First-principles data

Ga₆N₅As (R32), at p = 4.5 GPa by rev-vdW-DF2 => cell parameter a 5.763 Å, c lattice constant 17.36 Å, theoretical density 5.618 g/cm³, mean NN distance 1.914 Å, average distance from the Ga site to its first coordination shell 1.886 Å
SiSn (Imm2), under uniaxial strain of -2% in the [100] direction by DFT-PBEsol => cell parameter a 4.135 Å, b lattice parameter 4.253 Å, c lattice constant 30.20 Å, theoretical density 4.589 g/cm³, mean NN distance 2.547 Å, distance from silicon to the closest atom in its first coordination shell 2.418 Å
Bi₂Sb₂S₃Te₃ (Cm) by PBE+D3(BJ) => cell parameter a 19.49 Å, b lattice parameter 4.136 Å, c lattice constant 7.142 Å, theoretical density 6.631 g/cm³, mean NN distance 2.828 Å, β (conventional cell) 97.22 degrees
CdZn₃S₂Se₂ (P3m1) by DFT-PBE => cell parameter a 4.026 Å, c lattice constant 13.24 Å, theoretical density 4.742 g/cm³, mean NN distance 2.421 Å
FePt2Ni5 (P4/mmm), +0.75% biaxial strain in the (001) plane by DFT-PBEsol => cell parameter a 5.147 Å, c lattice constant 3.576 Å, theoretical density 12.96 g/cm³, mean NN distance 2.549 Å, distance from nickel to the closest atom in its first coordination shell 2.546 Å, longest Ni–neighbour distance in the first coordination sphere 2.584 Å
ZrTiV₂N₄ (P2/m), -1.2% isotropic strain within the (001) plane by DFT-r2SCAN (remark: doubtful) => cell parameter a 5.117 Å, b lattice parameter 3.003 Å, c lattice constant 5.302 Å, theoretical density 6.418 g/cm³, mean NN distance 2.094 Å, distance from zirconium to the closest atom in its first coordination shell 2.190 Å
Ge2V2Te5 (P-3m1), -0.5% biaxial strain in the (0001) plane by rVV10 => cell parameter a 4.103 Å, c lattice constant 16.69 Å, theoretical density 6.041 g/cm³, mean NN distance 2.864 Å, distance from germanium to the closest atom in its first coordination shell 2.982 Å, longest Ge–neighbour distance in the first coordination sphere 3.016 Å
Li₃Cr₄O₈ (R3̄m) by PBE+U => cell parameter a 5.920 Å, c lattice constant 14.58 Å
Ag₅NiSn₂ (Pmm2), at p = 12 GPa by DFT (LDA) => cell parameter a 4.493 Å, b lattice parameter 5.535 Å, c lattice constant 4.948 Å, theoretical density 11.28 g/cm³, mean NN distance 2.707 Å, distance from tin to the closest atom in its first coordination shell 2.651 Å
NaMn₃Fe₂O₈ (R3m), at p = 3 GPa by DFT-PBEsol => cell parameter a 5.794 Å, c lattice constant 14.14 Å, theoretical density 5.179 g/cm³, mean NN distance 1.914 Å, average distance from the Na site to its 4 nearest neighbors 2.048 Å
Ge₂Bi₂Te₅ (R3m), under uniaxial strain of -0.5% in the [11̄00] direction by rev-vdW-DF2 => cell parameter a 4.273 Å, c lattice constant 54.02 Å, theoretical density 6.983 g/cm³, mean NN distance 2.983 Å, distance from bismuth to the closest atom in its first coordination shell 3.049 Å, longest Bi–neighbour distance in the first coordination sphere 3.290 Å [experimental value: unstrained Ge2Bi2Te5 (trigonal, P-3m1): density 7.244 g/cm³ (from X-ray cell)]
MgSb2 (P21/m) by DFT-PBEsol => cell parameter a 4.579 Å, b lattice parameter 4.033 Å, c lattice constant 8.442 Å, theoretical density 5.713 g/cm³, mean NN distance 2.929 Å, β (conventional cell) 93.06 degrees
MnSO4 (Cmcm) by DFT-PBE => cell parameter a 5.325 Å, b lattice parameter 8.177 Å, c lattice constant 6.923 Å, theoretical density 3.327 g/cm³, mean NN distance 1.590 Å, distance from sulfur to the closest atom in its first coordination shell 1.473 Å [experimental value: a = 5.267, b = 8.046, c = 6.848 Å (diffraction, on the paper's own axes), density 3.46 g/cm³ (α, X-ray density, from lattice constants)]
In₂GaSb₃ (P3m1), under uniaxial strain of -1% in the [0001] direction by DFT-PBEsol => cell parameter a 4.528 Å, c lattice constant 10.97 Å, theoretical density 5.667 g/cm³, mean NN distance 2.730 Å, distance from indium to the closest atom in its first coordination shell 2.789 Å, longest In–neighbour distance in the first coordination sphere 2.810 Å
PbSi₄C₇ (P6̄), under uniaxial strain of +1.5% in the [11̄00] direction by PBE+D3(BJ) => cell parameter a 5.397 Å, c lattice constant 6.532 Å, theoretical density 4.109 g/cm³, mean NN distance 1.704 Å, distance from carbon to the closest atom in its first coordination shell 1.439 Å, longest C–neighbour distance in the first coordination sphere 1.811 Å
CdVCrO₄ (Cmcm) by PBE+U => cell parameter a 6.008 Å, b lattice parameter 9.093 Å, c lattice constant 6.941 Å